## LiCuIn2Se4 in I-4
HSE06 results
computed Eg: 1.6 eV
lab value: LiCuIn2Se4 (alloy, I-42d): band gap = 1.5 eV

## LaB₆ in Pm3̄m
PBEsol results
computed Eg: 0.0 eV

## AuIn₂ in Fm3̄m
PBE results
computed Eg: 0.0 eV
lab value: band gap = 0 eV (a metal, no gap)

## Li3BiS4 in P63/mmc
HSE06 results
computed Eg: 1.9 eV

## K₃Cu₃SeS₂ in Cmcm
r²SCAN+rVV10 results
computed Eg: 0.8 eV

## rhombohedral LaAlO₃
GW (G0W0 from r²SCAN) results
computed Eg: 6.0 eV
lab value: band gap = 5.6 eV (perovskite)

## B2 ZrRu
r²SCAN+rVV10 results
computed Eg: 0.0 eV

## orthorhombic SrPbO3 in Pnma
r2SCAN results
computed Eg: 1.0 eV
lab value: band gap = 1.76 eV (optical)

## CsNO₂ in P3₁21
HSE06 results
computed Eg: 4.1 eV

## PrBiOSe₂ in P4/nmm
HSE06 results
remark: 4f levels left out
computed Eg: 0.9 eV

## Ba₃Ag₄S₅ in P6₃/mmc
HSE06 results
computed Eg: 2.0 eV

## NaCa₅TaO₈ in Immm
r2SCAN results
computed Eg: 4.4 eV